At the r²SCAN+rVV10 level, tetragonal CsLa3TeSe2 [P4/nmm] shows a volume of 38.5 Å³/atom.
According to r²SCAN+U, rhombohedral strontium nickel oxide SrNi4O8 [R-3m] has a volume of 12.8 Å³/atom.
According to r2SCAN, tetragonal intermetallic Sc4Fe3Co [P4/nmm] has a volume of 16.9 Å³/atom.
According to r2SCAN, hexagonal Hf2GeN [P6_3/mmc] has a volume of 15.2 Å³/atom.
Experimentally, PtTe (P63/mmc) has a volume of 19.93 Å³/atom (diffraction). According to r²SCAN+D4, trigonal platinum telluride PtTe [P-3m1] has a volume of 25.2 Å³/atom.
At the r2SCAN level, Ca5Pd2Au [I4/mcm] shows a volume of 26.6 Å³/atom.
Experiment gives K2GeAs2 (Ibam) a volume of 30.58 Å³/atom (diffraction). According to r2SCAN, K2GeAs2 [Ibam] has a volume of 30.9 Å³/atom.
According to r²SCAN+rVV10, tetragonal cadmium beryllium telluride CdBeTe2 [P-42c] has a volume of 27.9 Å³/atom.
According to r2SCAN, monoclinic palladium selenide Pd5Se2 [C2/c] has a volume of 16.4 Å³/atom.
At the r²SCAN+rVV10 level, orthorhombic cesium silver telluride CsAgTe [Pmma] (no spin) shows a volume of 39.7 Å³/atom.
At the r2SCAN level, NaNb24C12O8 [P-3m1] shows a volume of 13.7 Å³/atom.
According to r2SCAN, Hf6Zr2N [Fm-3m] has a volume of 20.3 Å³/atom.
According to r2SCAN, ScReN3 [R3c] (no spin) has a volume of 11.3 Å³/atom.
At the r²SCAN+U level, triclinic praseodymium nickel fluoride PrNiF6 [P-1] shows a volume of 11.4 Å³/atom.
According to r2SCAN, Hf2ZrNbWC5 [P63mc] has a volume of 11.8 Å³/atom.
According to r2SCAN, monoclinic molybdenum phosphide Mo5P6 [Pm] has a volume of 15.1 Å³/atom.
At the r2SCAN level, rhombohedral palladium beryllium phosphide Pd5Be4P [R-3m] shows a volume of 11.8 Å³/atom.
At the r²SCAN+rVV10 level, B4As3P [P63mc] shows a volume of 13.1 Å³/atom.
At the r2SCAN level, monoclinic lanthanum nickel nitride La48Ni15N [Cm] shows a volume of 30.4 Å³/atom.
At the r2SCAN level, BaPbSe2 [C2/c] shows a volume of 34.1 Å³/atom.
At the r2SCAN level, rhombohedral mercury indium niobium oxide Hg2InNbO6 [R-3] shows a volume of 12.8 Å³/atom.
At the r²SCAN+rVV10 level, monoclinic GaSb3S6 [P2_1/m] shows a volume of 25.6 Å³/atom.
At the HSEsol level, tetragonal lithium magnesium tin phosphide Li2Mg3SnP4 [I-42m] shows a volume of 20.6 Å³/atom.
According to r2SCAN, tetragonal manganese germanide Mn8Ge [I4/mmm] has a volume of 14.3 Å³/atom.
According to r2SCAN, monoclinic calcium tin selenide Ca2SnSe3 [C2/m] has a volume of 26.9 Å³/atom.
At the PBEsol level, hexagonal intermetallic Ba2Mg3Bi3 [P6_3/mcm] shows a volume of 34.6 Å³/atom.
According to r²SCAN+D4, Hg3Bi2Sb2 [R-3m] has a volume of 30.5 Å³/atom.
At the r2SCAN level, orthorhombic intermetallic KFe2Ni [Cmcm] shows a volume of 24.4 Å³/atom.
Experimentally, Mg2SiO4 (Fd-3m) has a volume of 9.36 Å³/atom (diffraction). According to r2SCAN, Mg2SiO4 [Fd-3m] has a volume of 9.4 Å³/atom.
According to r2SCAN, orthorhombic lithium titanium nitride LiTi2N3 [Fddd] has a volume of 9.3 Å³/atom.
According to r2SCAN, monoclinic Ba2LuScH2O4 [C2] has a volume of 15.0 Å³/atom.
At the r²SCAN+rVV10 level, tetragonal calcium mercury zinc telluride CaHg2ZnTe4 [I-42m] shows a volume of 35.0 Å³/atom.